DFT results

Q: What does DFT-r2SCAN give for CaPt6B2 [P6/mmm] (under an applied pressure of 1.5 GPa)?
A: The change in volume is -0.814 %.

Task: estimate the rVV10 result for C22H24Se4 [P-1] (remark: doubtful: the cell isn't fully relaxed).
Answer: hole mass (harmonic mean over directions) 1.966 m_e

Q: What does DFT-r2SCAN give for Gd2Rh3Al [R-3m]?
A: The density of states within about 0.2 eV of the Fermi level is 0.419 states/eV per atom, the spin polarisation near the Fermi level is 12.00 % and the largest spin moment on one atom is 7.126 μB.

Task: estimate the DFT-r2SCAN result for RuIr3 [Pm-3m] (remark: doubtful).
Answer: mean Fermi velocity 6.786 10⁵ m/s

Q: What does MN12-SX give for CsLi2Cl3 [P-4m2]?
A: The mean electron effective mass is 0.43 m_e.

Task: estimate the DFT-r2SCAN result for CaWAs3 [C2/m].
Answer: density 5.883 g/cm³, mean distance to the nearest neighbour 2.564 Å, lattice constant a 16.16 Å, lattice constant b 4.375 Å, lattice constant c 7.436 Å and β of the conventional cell 105.5 °

Task: estimate the MGGAC result for aluminum tetraoxycarbide [Cmc21].
Answer: onset of strong absorption (10 per μm) 6.053 eV, reflectance at 589 nm 7.479 %, refractive index at 589 nm 1.753, extinction coefficient at 589 nm 0.000, refractive index at 193 nm 2.173 and extinction coefficient at 193 nm 0.232
When Al4CO4 (orthorhombic) is measured, the refractive index is 2.01 (at 589 nm, greatest principal value).

Q: What does HSE03 give for Ag3Cd [Pm-3m]?
A: The theoretical band gap is 0.00 eV.

Task: estimate the DFT-HSE06 result for Pt2Pb3 [P-3m1].
Answer: bulk modulus 77 GPa

Task: estimate the DFT (LDA) result for ZrTiO4 [C2/m].
Answer: theoretical band gap 2.71 eV
In experiments on ZrTiO4 (alloy, Pbcn), the band gap is 3.65 eV (diffuse reflectance at room temperature).

Q: What does OFR2 give for Ag2Zn3Tl3 [R32]?
A: The formation energy is 0.20 eV/atom.

Task: estimate the DFT-r2SCAN result for RhAl [P213] (on the lattice of PdAl).
Answer: longitudinal speed of sound in a polycrystal 5.886 km/s, transverse speed of sound in a polycrystal 3.219 km/s and elastic Debye temperature 439.4 K